First-principles data

Crystal & Symmetry & System & Method & Remark & Highest optical phonon frequency at Γ [cm^-1] & lab value \\
\hline
MnAg & No. 221 & - & LDA & not the ground state; without LO-TO splitting & 206 & - \\
In$_2$GaAlO$_4$ & No. 164 & - & LDA & without LO-TO splitting & 663 & - \\
PbAl$_2$ZrSe$_6$ & No. 121 & - & SevenNet-0 (machine-learned potential) & without LO-TO splitting & 310 & - \\
Mg$_4$GeSnO$_8$ & No. 156 & - & SevenNet-0 (machine-learned potential) & without LO-TO splitting & 709 & - \\
α-NaAlO$_2$ & No. 166 & - & PBEsol & without LO-TO splitting & 665 & - \\
MoRu & No. 187 & -1.2% (0001) biaxial strain & PBEsol & without LO-TO splitting & 164 & - \\
AgC$_{12}$ & No. 191 & - & rev-vdW-DF2 & without LO-TO splitting & 1566 & - \\
NbRu2Al & Fm-3m & - & r²SCAN & without LO-TO splitting & 308 & - \\
SiGe$_7$ & No. 38 & - & Tersoff (force field) & without LO-TO splitting & 419 & - \\
AlPO$_4$ & No. 82 & - & PBEsol & without LO-TO splitting & 1090 & - \\
Co$_3$Fe & No. 221 & - & SevenNet-l3i5 (machine-learned potential) & without LO-TO splitting & 272 & - \\
Cd$_4$SSe$_2$Te & No. 156 & +2% biaxial strain in (0001), no Poisson relaxation & Stillinger-Weber (force field) & without LO-TO splitting & 339 & - \\
Al3B3N4As2 & P3m1 & - & PET-OMAD-S+D3(BJ) (machine-learned potential) & without LO-TO splitting & 1144 & - \\
anhydrite (CaSO$_4$) & - & +1% biaxial strain in (100), no Poisson relaxation & PBEsol & without LO-TO splitting & 1096 & unstrained CaSO4 (Cmcm): highest zone-centre phonon 1160 cm⁻¹ (Raman) \\
Cu2O & Pn-3m & +1.2% biaxial strain in the (111) plane & optB88-vdW & without LO-TO splitting & 623 & unstrained Cu2O (cuprite, Pn-3m): highest zone-centre phonon 605 cm⁻¹ (single crystal, infrared reflectance with Kramers-Kronig transformation) \\
Al$_2$CS & No. 160 & -2.4% (0001) biaxial strain & PBE & without LO-TO splitting & 726 & - \\
MoSi2-type Hf2Cu & I4/mmm & - & PBE & without LO-TO splitting & 156 & - \\
MgZnO$_2$ & No. 59 & -1% (010) biaxial strain & PBEsol & without LO-TO splitting & 544 & - \\
marcasite FeTe$_2$ & - & +2% uniaxial deformation along [010], cell otherwise fixed & PBE & without LO-TO splitting & 258 & - \\
Sn2CSiO8 & C2 & - & MACE-MPA-0+D3(BJ) (machine-learned potential) & doubtful: it relaxed to a cell whose proportions differ from the given one's by over 8%; without LO-TO splitting & 1004 & - \\
Cd$_3$S$_2$Te & No. 156 & -1% (0001) biaxial strain & CHGNet 0.3.0 (machine-learned potential) & without LO-TO splitting & 227 & - \\
SnSiO$_4$ & No. 88 & - & PBEsol & without LO-TO splitting & 885 & - \\
HfSn3O8 & C2/m & - & PBE & without LO-TO splitting & 721 & - \\
Sn$_3$SiGe$_4$ & No. 156 & - & r²SCAN & without LO-TO splitting & 369 & - \\